{"compound": "CSY2", "space_group": "P6_3/mmc, #194", "method": "hybrid DFT (HSE06)", "volume [Å³/atom]": 19}
{"compound": "La3MnN4O", "space_group": "I4/mcm, #140", "method": "DFT (r2SCAN)", "volume [Å³/atom]": 15}
{"compound": "Mn4Si7", "space_group": "P-4c2", "method": "r2SCAN+rVV10", "volume [Å³/atom]": 12, "experimental value": "volume = 12.12 Å³/atom (diffraction)"}
{"compound": "As3Ni3Sr", "space_group": "Pm-3n, #223", "method": "DFT (r2SCAN)", "volume [Å³/atom]": 19}
{"compound": "CaLa4N4", "space_group": "I4/m, #87", "method": "DFT (r2SCAN)", "volume [Å³/atom]": 20}
{"compound": "Pb2Ge3Te5", "space_group": "R3m", "method": "r2SCAN+rVV10", "volume [Å³/atom]": 30}
{"compound": "AsGaGe8", "space_group": "R3m, #160", "method": "DFT (r2SCAN)", "volume [Å³/atom]": 23}
{"compound": "B6ScTiZr", "space_group": "P-6m2, #187", "method": "DFT (r2SCAN)", "volume [Å³/atom]": 10}
{"compound": "HfPbS3", "space_group": "Pnma, #62", "method": "r2SCAN+rVV10", "volume [Å³/atom]": 23, "experimental value": "volume = 23.40 Å³/atom (diffraction)"}
{"compound": "B2CS", "space_group": "I-42d", "method": "DFT (r2SCAN)", "volume [Å³/atom]": 9}
{"compound": "Sc3CdO", "space_group": "Pm-3m", "method": "DFT (r2SCAN)", "volume [Å³/atom]": 17}
{"compound": "Al3As5In2", "space_group": "Cmc2_1, #36", "method": "r2SCANh", "volume [Å³/atom]": 25}
{"compound": "Ca2InSb13", "space_group": "Fm-3m", "method": "r2SCAN+rVV10", "volume [Å³/atom]": 30}
{"compound": "Re4Al3", "space_group": "I4/mmm", "method": "DFT (r2SCAN)", "volume [Å³/atom]": 14}
{"compound": "galenobismutite (Bi2PbS4)", "method": "HSEsol", "volume [Å³/atom]": 24, "experimental value": "volume = 25.03 Å³/atom (diffraction)"}
{"compound": "NiO4Pt3", "space_group": "Fmmm, #69", "method": "r2SCAN+U", "volume [Å³/atom]": 12}